formula	symmetry	measured	functional	remark	result
BaMnCuAs₂	I4̄m2, #119	-	r²SCAN	-	L* value 64; colour parameter a* -2; yellowness (b*) -1; metric chroma C*_ab 3
C₁₃H₁₃CuKN₂O₃S	P1̄, #2	-	r2SCAN+rVV10	-	shear modulus μ 6.3 GPa; Young's modulus (Y) 16.6 GPa; Poisson's ratio (μ) 0.32; theoretical density 1.81 g cm⁻³; bulk modulus 14.2 GPa; universal anisotropy index A^U 3.3
Ti₂AlC	R3m, #160	Ti2AlC (211 MAX phase, P63/mmc): longitudinal speed of sound 8500 m/s; Ti2AlC (P63/mmc): transverse speed of sound 5.298 km/s (polycrystal, ultrasonic speeds of sound), Debye temperature 741 K (polycrystal, from elastic constants, resonant ultrasound spectroscopy)	r²SCAN	metallic, and in good metals electrons carry most of the heat	Wiedemann–Franz electronic thermal conductivity at room temperature 52 W/m-K; ratio of bulk modulus to shear modulus 1.23; speed of longitudinal sound waves 8.66 km/s; sound velocity v_T (shear mode) 5.41 km/s; mean sound speed 5.96 km/s; T_Debye 738 K; minimum lattice thermal conductivity 1.9 W/m-K
Ce₂H₂TeSe	P3̄m1, #164	-	r²SCAN	-	theoretical density 6.56 g cm⁻³
brezinaite (Cr₃S₄)	C2/m, #12	density 4.12 g/cm³ (brezinaite, calculated from X-ray cell)	r²SCAN	-	shear modulus μ 44.3 GPa; Young's modulus (Y) 111 GPa; Poisson's ratio (μ) 0.26; theoretical density 4.03 g cm⁻³; bulk modulus 75.0 GPa; universal anisotropy index A^U 0.97
Rb₃LaSb₂O₈	P3̄m1, #164	-	r²SCAN	-	average volume per atom 19.7 Å³ per atom
HfNi₄Rh	F4̄3m, #216	-	r2SCAN with spin–orbit coupling	-	spin magnetization 0.29 T
NbTe3	P21/m	-	r2SCAN+rVV10	-	enthalpy of formation -0.39 eV atom⁻¹
Cu3Ag2Al2	C2/m	-	r²SCAN	-	density of states at the Fermi level 0.25 per eV per atom
InSn₃Se₆	P2₁/m, #11	-	r2SCAN+rVV10	-	density of states at the Fermi level 0.11 per eV per atom
VNi2P2	P-3m1	-	r²SCAN	-	average volume per atom 12.8 Å³ per atom
vanadium dioxide	I4/m, #87	-	r2SCAN+U	-	energy separation between the spin-up and spin-down valence band maxima 1.55 eV; onset of opposite-spin states above the bottom of the conduction band 0.82 eV
Cu₃Ag₂Au₄	C2/m, #12	-	r²SCAN	-	mean ε2 over 800–2500 nm (interband only, no Drude term) 16
Th2IrCl2	C2/m	-	r2SCAN+rVV10	-	shortest Th–Ir bond length 2.80 angstrom; shortest Th–Cl bond length 3.00 angstrom
RbK2IF8	I-4m2	-	r2SCAN shifted to the HSE06 gap	-	optical absorption edge at 1 μm⁻¹ (direct transitions only) 5.61 eV; calculated optical absorption onset relative to E_g 0.15 eV; optical absorption edge at 10 μm⁻¹ (direct transitions only) 5.61 eV; linear absorption coefficient (direct transitions, 589 nm) 0.00 per μm; ideal solar cell efficiency η (thickness L = 0.5 μm, direct absorption) 0.0 %
Fe₂Pd₃Au₃	Pmmm, #47	-	r²SCAN	-	shortest Fe–Pd bond length 2.73 angstrom; shortest Pd–Au bond length 2.76 angstrom; shortest Au–Au bond length 2.80 angstrom
Na3Sb3O6(AsO4)2	P21/c	-	r²SCAN	-	electron effective mass 0.36 m_e
Sr₂AuGa₂	C2/m, #12	-	r²SCAN	-	second-order elastic constant C44 26.4 GPa; second-order elastic constant C55 18.4 GPa; second-order elastic constant C66 20.4 GPa; second-order elastic constant C15 -12.1 GPa; second-order elastic constant C25 -1.9 GPa; second-order elastic constant C35 -3.4 GPa
Nb₆GaSn	Amm2, #38	-	r²SCAN	metallic, and in good metals electrons carry most of the heat	ratio of bulk modulus to shear modulus 2.48; speed of longitudinal sound waves 5.49 km/s; sound velocity v_T (shear mode) 2.81 km/s; mean sound speed 3.15 km/s; T_Debye 358 K; minimum lattice thermal conductivity 0.90 W/m-K
LiCr₂(PO₄)₃	Cc, #9	-	r2SCAN+U	-	average Bader charge of Li 0.93 e; average Bader charge of Cr 2.21 e; average Bader charge of P 3.91 e; average Bader charge of O -1.42 e
LiO2	Immm	-	HSE06	-	calculated minimum direct energy gap 1.17 eV; calculated band gap including spin-orbit coupling 0.16 eV; calculated smallest direct gap including spin–orbit coupling (SOC) 1.17 eV
potassium aluminum molybdate	P3̄m1, #164	-	r²SCAN	-	second-order elastic constant C11 139 GPa; second-order elastic constant C12 58.4 GPa; second-order elastic constant C13 13.9 GPa; second-order elastic constant C33 40.2 GPa; second-order elastic constant C44 24.2 GPa; second-order elastic constant C14 0.8 GPa
Tl₃AgPu₂Se₆	C2/m, #12	-	HSE06	-	calculated bandgap energy 0.56 eV
KPbRhBr6	P-31c	-	r2SCAN+rVV10	-	per-atom electron population of the occupied K(3p) states 6.0; occupied K 3p band center relative to the valence band maximum -12.71 eV; per-atom electron population of the occupied Pb(6s) states 2.0; occupied Pb 6s band center relative to the valence band maximum -6.75 eV; per-atom electron population of the occupied Pb(6p) states 1.4; per-atom electron population of the occupied Rh(4d) states 7.8